Compound & Space group & Case & Theory & Remark & Result & experiment \\
\hline
Bi$_{2}$AsS$_{2}$ & No. 12 & - & LAK & - & computed electronic band gap 0.71 eV & - \\
Hg$_{4}$ZnSe$_{4}$Te & No. 44 & +2% equibiaxial strain in (001) & r2SCAN & - & strain energy E$_{s}$ 3.007 meV/atom; average in-plane normal stress (+ tensile, − compressive) 0.816 GPa & - \\
Mn$_{6}$CoPtNi$_{4}$ & No. 38 & - & PBEsol & - & electronic density of states near the Fermi level (within about 0.4 eV) 0.759 states/eV per atom; spin polarization near the Fermi level -11.65 %; largest local magnetic moment (spin contribution) 3.502 Bohr magnetons & - \\
Pb$_{4}$CdSe$_{5}$ & No. 166 & - & PBEsol & - & heat of formation -0.52 eV atom⁻¹ & - \\
LiNbPtZn & F-43m & - & PET-OMat-S (machine-learned potential) & - & minimum optical phonon frequency ω$_{min}$ at the Γ point (imaginary modes negative) 170.1 cm⁻¹ & - \\
Heusler UNi$_{2}$In & - & - & r2SCAN & without LO-TO splitting & highest Γ-point phonon frequency 160 cm⁻¹ & - \\
C$_{16}$H$_{10}$ZnN$_{4}$O$_{2}$ & No. 2 & under 2 GPa pressure & r²SCAN+D3(BJ) & without LO-TO splitting & highest Γ-point phonon frequency 3228 cm⁻¹ & - \\
Ru$_{7}$Ag & No. 42 & - & PET-OMat-S (machine-learned potential) & - & K$_{0}$ 260 GPa & - \\
TiGeO$_{4}$ & No. 65 & using the ZrGeO$_{4}$ cell parameters & r2SCAN & - & effective mass of electrons 0.47 m_0 & - \\
InTaO$_{4}$ & No. 36 & - & r2SCAN & - & volume per atom 13.0 Å³/atom & InTaO4 (P2/c): volume = 11.98 Å³/atom (diffraction) \\
Ru$_{2}$PtPdNi$_{4}$ & No. 25 & - & r2SCAN & - & volume per atom 12.5 Å³/atom & - \\
Au$_{5}$ScS$_{4}$ & No. 2 & - & GW (G₀W₀@HSE06) & - & computed lowest direct bandgap 1.381 eV & - \\
InMn2Rh3 & P4/mmm & +0.8% uniaxial strain along [001] & PBEsol+DMFT & - & largest screened d-shell local moment in the paramagnetic phase 3.823 Bohr magnetons; maximum short-time (τ = 0) d-shell moment 3.949 Bohr magnetons & - \\
Mn$_{3}$Co$_{2}$Ni$_{7}$ & No. 47 & - & MEAM (force field) & without LO-TO splitting & highest Γ-point phonon frequency 308 cm⁻¹ & - \\
TaTi$_{2}$SiC$_{4}$ & No. 156 & -3% equibiaxial strain in (10-10) & LDA & - & electronic density of states near the Fermi level (within about 0.2 eV) 0.279 states/eV per atom & - \\
WCu$_{3}$ & No. 71 & - & PBEsol & - & electronic density of states near the Fermi level (within about 0.4 eV) 0.613 states/eV per atom; modulus of rigidity (Hill average) 46.24 GPa; VRH-averaged elastic modulus E 129.5 GPa; Poisson's ratio (Voigt–Reuss–Hill average) 0.400; longitudinal wave velocity of the polycrystalline aggregate 4.719 km s⁻¹; transverse elastic wave velocity in the polycrystal 1.923 km s⁻¹ & - \\
Ti$_{2}$Ru & No. 164 & - & HSE06 & - & computed electronic band gap 0.00 eV & - \\
HfTiIr$_{2}$Co$_{2}$Ga$_{2}$ & No. 115 & - & mBEEF & doubtful: it includes the strain energy of another functional's geometry & heat of formation -0.81 eV atom⁻¹ & - \\
Ni$_{7}$Ga & No. 139 & using the Fe$_{7}$Ga cell parameters & BLYP & - & magnetic moment 0.26 μ_B/atom & - \\
C$_{4}$H$_{4}$O$_{2}$ & No. 4 & - & HSE06+D3 & - & computed lowest direct bandgap 5.045 eV & - \\
Ni$_{5}$Au$_{2}$Sb & No. 139 & using the Ni$_{5}$Mn$_{2}$Sb cell parameters & PBEsol+DMFT & - & largest screened d-shell local moment in the paramagnetic phase 0.128 Bohr magnetons; maximum short-time (τ = 0) d-shell moment 0.967 Bohr magnetons; effective mass enhancement 1.493 & - \\
CuSn$_{3}$O$_{4}$ & No. 99 & - & r²SCAN+rVV10 & - & electronic density of states near the Fermi level (within about 0.4 eV) 0.180 states/eV per atom & - \\
CoNi$_{5}$ & No. 189 & -2% equibiaxial strain in (0001) & CHGNet 0.3.0 (machine-learned potential) & - & volume per atom 10.5 Å³/atom & - \\
LaPt4Ag & F-43m & - & r2SCAN & - & volume per atom 18.6 Å³/atom & - \\
Zr$_{2}$FeIr & No. 123 & ++− spin pattern & PBEsol & - & computed electronic band gap 0.00 eV & - \\
BiSeI & No. 11 & +0.5% equibiaxial strain in (100) & rev-vdW-DF2 & - & hole eff. mass (directional harmonic avg.) 0.869 m_0; strain energy E$_{s}$ 0.205 meV/atom; average in-plane normal stress (+ tensile, − compressive) 0.189 GPa & - \\
BaSi$_{4}$O$_{9}$ & No. 188 & - & PBEsol & - & elastic constant C$_{33}$ 292.4 GPa; elastic constant C$_{44}$ 69.82 GPa; Poisson's ratio (Voigt–Reuss–Hill average) 0.270; longitudinal wave velocity of the polycrystalline aggregate 7.979 km s⁻¹; transverse elastic wave velocity in the polycrystal 4.477 km s⁻¹; Debye temperature from elastic constants 642.1 K & - \\
Ba3Y2MoO9 & P-3m1 & - & evGW0@r²SCAN & - & computed electronic band gap 3.91 eV & - \\
C40 CrSi$_{2}$ & No. 180 & +1% uniaxial deformation along [0001], cell otherwise fixed & PBEsol & - & strain energy E$_{s}$ 1.479 meV/atom; uniaxial stress (tension positive) 4.188 GPa & - \\
Sc$_{3}$Al & No. 221 & - & PBEsol & - & K$_{0}$ 68 GPa & - \\
HfTiPd$_{6}$ & No. 123 & - & HSE03 & - & computed electronic band gap 0.00 eV & - \\
Zr$_{2}$MoAu & No. 123 & - & SCAN & - & electronic density of states near the Fermi level (within about 0.2 eV) 0.692 states/eV per atom; mean carrier speed at the Fermi energy 4.399 10⁵ m/s & - \\